- titanium platinum silicide (TiPtSi) in F-43m, -0.8% (001) biaxial strain: PBE (remark: without LO-TO splitting) highest-frequency Γ mode without LO–TO splitting 290 cm⁻¹
- siderite (FeCO3) in R-3c, -3% uniaxial strain along [1-100]: PBEsol DOS near EF (about ±0.2 eV) 0.884 states/eV per atom, spin polarization near the Fermi level -100 %, largest on-site spin moment 3.374 μ_B, strain energy per atom 3.368 meV/atom, uniaxial stress (tension positive) -3.928 GPa [expt.: unstrained FeCO3 (calcite type, R-3c): ordered moment = 5 μB (for Fe, neutron diffraction)]
- intermetallic VAu4Zn9 in C2/m: PBE heat of formation -0.10 eV/atom
- lithium titanium selenide (LiTiSe2) in P-3m1, cell parameters taken from LiTiS2: PBEsol ⟨dNN⟩ 2.488 Å, mean distance between the selenium site and the 6 closest atoms 2.493 Å
- ordered Rb0.5K0.5MgF3 in P4/mmm: HSE06@PBE calculated smallest valence-to-conduction band gap at the same k-point 9.719 eV
- Ge2Sb2S5, 2D form: PBEsol heat of formation -0.28 eV/atom
- CdGeAs2 (cadmium germanium arsenide) in Amm2, +2% (001) biaxial strain: PBE maximum distance from Ge to its first-shell neighbors 2.725 Å, out-of-plane strain normal to (001) -2.482 %
- ZnCdGa4O8 in F-43m: LDA (remark: doubtful: it includes the strain energy of another functional's geometry) heat of formation -2.08 eV/atom
- LaBiN2Br2 in Pmm2: SCAN (remark: doubtful) DOS near EF (about ±0.2 eV) 0.356 states/eV per atom
- ordered Sr0.5Ca0.5TiO3 in I-42m: PBE0 calculated smallest valence-to-conduction band gap at the same k-point 4.417 eV
- BaCdF2Cl2 in R-3m: PBE electron effective mass 0.45 m0
- corundum-type indium oxide, ε_biax = +3% in the (0001) plane, all other strains zero: PBEsol hole effective mass (harmonic mean over directions) 2.694 m0, strain energy per atom 27.66 meV/atom, average of the two in-plane principal stresses (tension taken as positive) 11.15 GPa
- NaBiS2 (sodium bismuth sulfide) in P4/mmm: PBE+D3(BJ) mean atomic volume 22.3 Å3/atom
- intermetallic Ba5Bi3 in P6_3/mcm, under uniaxial strain of -1% in the [1-100] direction: PBEsol calculated E_gap 0.00 eV
- ordered Sn0.25Ge0.75 in P3m1, -0.8% (0001) biaxial strain: PBEsol out-of-plane strain normal to (0001) 0.316 %
- Cd2AsI in R-3m, -1% biaxial strain in the (10-10) plane: PBEsol mean atomic volume 25.7 Å3/atom
- Pd3NiGe4 in Pm, at 7.5 GPa: PBEsol a-axis length 5.550 Å, b 3.486 Å, c lattice constant 6.000 Å, crystal density 9.562 g/cm^3, ⟨dNN⟩ 2.410 Å, d_min(Ge–first shell) 2.381 Å
- Na2MoO4 (sodium molybdate) in Cmcm: PBE frequency of the lowest Γ-point optical mode (negative values denote imaginary frequencies) 40.01 cm⁻¹
- stishovite (silica) in P4_2/mnm: rigid-ion Morse (force field) G_Hill 144.5 GPa, polycrystalline Young's modulus (Hill) 373.1 GPa, elastic modulus C11 458.1 GPa, elastic modulus C12 127.2 GPa, elastic modulus C13 247.7 GPa, elastic modulus C33 601.7 GPa [expt.: shear modulus = 220 GPa (stishovite, 298 K, Voigt-Reuss-Hill average), Young's modulus = 531 GPa (ultrasonic sound velocities), C11 = 453 GPa (stishovite (rutile structure), 298 K), C12 = 211 GPa (stishovite (rutile structure), 298 K), C13 = 203 GPa (stishovite (rutile structure), 298 K), C33 = 776 GPa (stishovite (rutile structure), 298 K)]
- yttrium scandium nitride (YScN2) in P4/mmm: RPBE mean atomic volume 13.5 Å3/atom
- indium gold sulfide (InAuS3) in C2/c, -1.2% (100) biaxial strain: HSE06@PBE calculated E_gap 1.31 eV
- hafnium titanium tantalum silicide (HfTi2TaSi8) in Pm: PBEsol DOS near EF (about ±0.4 eV) 0.370 states/eV per atom
- SnGe2SeTe2 in P3m1, +1.5% (0001) biaxial strain: PET-OMAD-S (machine-learned potential) strain energy per atom 2.350 meV/atom, average of the two in-plane principal stresses (tension taken as positive) 0.967 GPa
- Ta2O5 (tantalum pentoxide) in Pmm2: PBEsol (remark: doubtful: it includes the strain energy of another functional's geometry) heat of formation -2.85 eV/atom [expt.: Ta2O5 (phase not stated): formation enthalpy = -2090 kJ/mol (298 K)]
- ordered HfGa0.5Al0.5 in Cmmm, +1% (010) biaxial strain: PBE mean atomic volume 18.8 Å3/atom
- GeSi5 in P3m1, +0.75% (0001) biaxial strain: GFN1-xTB (tight binding) mean atomic volume 22.6 Å3/atom
- ordered CoGe0.25Si0.75 in R3, +2% (0001) biaxial strain: PBEsol mean atomic volume 11.2 Å3/atom
- niobium tin sulfide (NbSnS2) in P6_3/mmc, at a pressure of 4.5 GPa: PBEsol mean atomic volume 19.4 Å3/atom [expt.: NbSnS2 (P63/mmc) at ambient pressure: volume = 20.78 Å³/atom (diffraction)]
- Li2Sn2C3 in R3m: PET-OMat-S (machine-learned potential) mean atomic volume 14.4 Å3/atom
- cubic Laves phase ZrMn2: SevenNet-0 (machine-learned potential) polycrystalline longitudinal sound velocity 5.045 km s⁻¹, vt (polycrystal) 1.477 km s⁻¹, elastic Debye temperature θD 205.5 K
- Ti4In2NO in P-3m1: MACE-MPA-0 (machine-learned potential) frequency of the lowest Γ-point optical mode (negative values denote imaginary frequencies) 61.98 cm⁻¹
- tantalum tungsten carbide (Ta4WC5) in R-3m, -1.5% (0001) biaxial strain: r²SCAN mean atomic volume 10.8 Å3/atom